Simulation summary

crystal, space group, case, method, remark, result, measured
ordered Sr0.5Ca0.5PtGa2, "Amm2, no. 38", -, r2SCAN, -, CIE 1976 lightness 79; CIELAB a* 1; b* coordinate in CIELAB colour space 9; colour coordinate C* (CIELAB) 9, -
ordered NaSr0.5Ca0.5F4, "Imm2, no. 44", -, HSE06, -, magnitude of the largest F magnetic moment within atomic spheres 0.28 μ_B, -
FeIn3, "P42/mnm, no. 136", -, r2SCAN, -, μ_0M_s 0.27 T; spin polarization at E_F 84 %, -
C12H14O2S, "P21, no. 4", -, r2SCAN+rVV10, -, valence-band separation E_v1 − E_v2 0.04 eV, -
CuSb2Xe4F20, I-4, -, r2SCAN+rVV10, -, N_V (300 K) 8.4e+20 per cm³; energy offset ΔE to the next same-spin valence band 0.89 eV; absolute energy difference between the majority- and minority-spin VBMs 0.78 eV, -
ordered Zr0.5Ti0.5Sb0.5P0.5, "P-6m2, no. 187", -, r2SCAN, -, wavelength of the reflectance dip 500 nm; reflectance R(λ_dip) 45 %, -
Mo2NiB2, Immm, -, r2SCAN, -, formation energy per atom -0.50 eV per atom, -
Sr3LaTe4, "Cmmm, no. 65", -, r2SCAN+rVV10, -, DOS-weighted average of E − E_F over occupied Te 5p states -3.72 eV, -
BaLa2MgCo, "P4/mmm, no. 123", -, r2SCAN, -, bare plasma frequency ω_pl 2.92 eV; root mean square (RMS) electron velocity on the Fermi surface 3.72 ×10⁵ m/s; figure of merit ρ_0λ 23.2 ×10⁻¹⁶ Ω m²; minimum plasma frequency 2.91 eV; maximum plasma energy ħω_p 2.92 eV; resistivity–mean free path product along the best axis 23.0 ×10⁻¹⁶ Ω m², -
K2InTiCl6, "P-1, no. 2", -, r2SCAN+U+rVV10, -, μ_0M_s 0.041 T, -
MgMn5Se6, C2/m, -, r2SCAN, -, maximum spin moment within an atomic sphere 4.39 μ_B, -
Sr2Ir4SnSb3, "P-4m2, no. 115", -, r2SCAN, -, width of the hyperbolic frequency range 0.00 eV; ⟨ε_2^inter⟩ (800–2500 nm) 37, -
HgMnI2, "R-3m, no. 166", -, r2SCAN+U+rVV10, -, in-plane (ab) electron effective mass 0.77 m0, -
NaLiNpS3, "P21/m, no. 11", -, HSE06, -, calculated bandgap 2.42 eV, -
Ba2NiRhO6, "Fm-3m, no. 225", -, r2SCAN+U, -, maximum spin moment within an atomic sphere 1.71 μ_B, -
Rb2Zn2Se2S, C2/m, -, r2SCAN+rVV10 shifted to the HSE06 gap, -, zero-frequency electronic refractive index 2.16; optical permittivity ε_opt 4.69; refractive index at 589 nm 2.28; Δn (long-wavelength limit) 0.074; birefringence value (Δn) at λ = 589 nm 0.106; Abbe number 13, -
Ti2NbC, "C2/m, no. 12", -, r2SCAN, -, real permittivity ε′ at 633 nm 2.2; dielectric loss factor ε″ at 633 nm wavelength 20, -
KCu2CrCl8, "P-1, no. 2", -, r2SCAN+U+rVV10, -, EFG V_zz (K) -1.40 ×10²¹ V/m²; K-site field-gradient asymmetry parameter 0.96; K quadrupolar coupling constant C_Q (absolute value) 2.05 MHz; position of the highest-frequency peak in the potassium NQR spectrum 1.17 MHz; EFG V_zz (Cu) -15.8 ×10²¹ V/m²; Cu-site field-gradient asymmetry parameter 0.02, -
CoFeAlO4, "P41, no. 76", -, r2SCAN+U, -, opposite-spin valence band edge below the VBM 0.25 eV; conduction band edge splitting ΔE_c between spin channels 1.00 eV, -
K2GaP2, "P21/c, no. 14", -, r2SCAN+rVV10, -, V/N 28.4 Å3/atom, volume = 29.16 Å³/atom (diffraction)
La9Sb5O5, "P4/n, no. 85", -, r2SCAN+rVV10, -, shear modulus of elasticity 34.1 GPa; Young's modulus of elasticity 88.5 GPa; lateral contraction ratio ν 0.30; crystallographic density D_x 6.34 g cm⁻³; bulk modulus −V(∂P/∂V) 73.6 GPa; universal elastic anisotropy (A_U) 1.2, -
NaInO2, "R-3m, no. 166", -, r2SCAN, -, bulk modulus 105 GPa, -
CsNaReS4, "P21/m, no. 11", -, r2SCAN+rVV10, -, absolute value of the spin moment μ_S at the Re site (SOC included) 0.44 μ_B; total spin moment (SOC included) 0.97 μB per formula unit, -
CaPa2Se6, "C2/m, no. 12", -, HSE06, -, calculated minimum vertical gap between the valence and conduction bands 2.35 eV; calculated SOC-corrected band gap 2.15 eV; calculated minimum direct band gap with spin-orbit coupling 2.17 eV, -
CoNiPd, "C2/m, no. 12", -, r2SCAN, "metallic, and in good metals electrons carry most of the heat", Pugh ratio (K/G) 2.53; longitudinal sound velocity v_L 5.50 km s⁻¹; shear wave velocity 2.80 km s⁻¹; Debye-averaged speed of sound 3.14 km s⁻¹; Debye temperature 406 K; minimum lattice thermal conductivity 1.2 W m-1 K-1, -
ordered Sr0.2Ca0.8Se, "C2/m, no. 12", -, r2SCAN+rVV10, -, average partial charge on strontium by Bader partitioning 1.48 e; average partial charge on calcium by Bader partitioning 1.50 e; average partial charge on selenium by Bader partitioning -1.50 e, -
MgRu2Sb2, "I4/mmm, no. 139", 121Sb Mössbauer resonance, r2SCAN, -, Sb isomer shift relative to InSb 1.46 mm/s; Mössbauer quadrupole coupling of antimony -3.76 mm/s; EFG V_zz (Sb) 8.58 ×10²¹ V/m²; Sb-site field-gradient asymmetry parameter 0.00, -
ScHfZr2O, P4/mmm, -, r2SCAN, -, calculated SOC-corrected band gap 0.00 eV, -
MgTiTeO6, "P-31c, no. 163", -, r2SCAN + spin-orbit coupling, -, valence-band spin splitting 0.00 meV; VB spin-splitting coefficient α 0.00 eV Å; CB spin splitting 0.00 meV; conduction band spin splitting parameter α_c 0.00 eV Å, -
SrB2O(OH)6·2H2O, "P-1, no. 2", -, r2SCAN+rVV10, -, formation energy per atom -1.69 eV per atom, -
Na2In, "C2221, no. 20", -, r2SCAN, -, density of electronic states at ε_F 0.076 per eV per atom, -
Cd(BF4)2, "C2/c, no. 15", -, r2SCAN shifted to the HSE06 gap, -, direct absorption edge (α = 1 μm⁻¹) 8.70 eV; calculated onset energy in excess of the band gap E_g 0.46 eV; direct absorption edge (α = 10 μm⁻¹) 9.20 eV; α at 589 nm (direct transitions only) 0.00 per μm; photovoltaic efficiency limit of a 0.5 μm film from direct optical transitions 0.0 %, -